Computed values

| compound | symmetry | system | experimental value | theory | remark | result |
|---|---|---|---|---|---|---|
| Na2AgAl13Te20 | P1 | - | - | DFT-r2SCAN | - | B0 20 GPa |
| B2CS | I-42d | - | - | DFT-r2SCAN | - | calculated density 3.09 g/cm3; decomposition energy (negative if stable) 78 meV per atom; cohesive energy Ec 5.94 eV/atom |
| Ta2O5 | C2, monoclinic | - | Ta2O5 (phase not stated): band gap = 4.2 eV (300 K) | DFT-HSE06 | - | calculated Eg 3.80 eV |
| PtAg2 | Cmcm | - | - | r²SCAN+rVV10 | - | V/N 16.2 Å³ per atom |
| CsTiReN4 | R-3m | - | - | r²SCAN+rVV10 | - | calculated Eg 1.60 eV |
| Sr4La2Bi2Mg3NiTa4O24 | P-1, triclinic | - | - | DFT-r2SCAN | the magnetic order is undecided | net spin moment 0.05 Bohr magnetons per atom |
| Cs3ScBr6 | R-3c | - | - | r²SCAN+rVV10 | - | calculated density 3.71 g/cm3; decomposition energy (negative if stable) 24 meV per atom; cohesive energy Ec 3.59 eV/atom |
| Sr23HgZr4O32 | Amm2, orthorhombic | (211) surface plane | - | DFT-r2SCAN | - | surface energy per unit area 0.98 J/m2 |
| Cs2Ir5O10 | C2/m, monoclinic | - | - | DFT-r2SCAN | - | V/N 13.4 Å³ per atom |
| Co4Ga | P-1 | - | - | DFT-r2SCAN | 35% if the elements aren't told apart | dominant facet family's share of the equilibrium crystal shape (ECS) area 18 % |
| mitrofanovite Pt3Te4 | - | - | volume = 23.21 Å³/atom (diffraction) | r²SCAN+rVV10 | - | V/N 23.7 Å³ per atom |
| LiCaYMg3N4 | Pc | (101) surface | - | r²SCAN+rVV10 | - | surface energy per unit area 1.48 J/m2 |
| CsLiPt8Cd2In13 | P-4m2, tetragonal | - | - | r²SCAN+rVV10 | - | calculated density 10.39 g/cm3; decomposition energy (negative if stable) 16 meV per atom; cohesive energy Ec 4.07 eV/atom; total DOS at the Fermi energy 0.35 per eV per atom |
| Cd2TiGeO6 | P21/c, monoclinic | - | - | DFT-r2SCAN | - | formation enthalpy -2.05 eV/atom |
| Hf2Zr2N5H | C2, monoclinic | (30-1) surface plane | - | RPBE | - | ΔE_N (RPBE) 0.68 eV |
| CrSCl | Pmmn, orthorhombic | - | - | r²SCAN+rVV10 | the magnetic order is undecided | highest magnetic moment on any atom 2.76 Bohr magnetons; saturation magnetisation μ_0M_s 0.58 T; energy change from FM to the most stable non-FM ordering 0.0 meV per magnetic atom |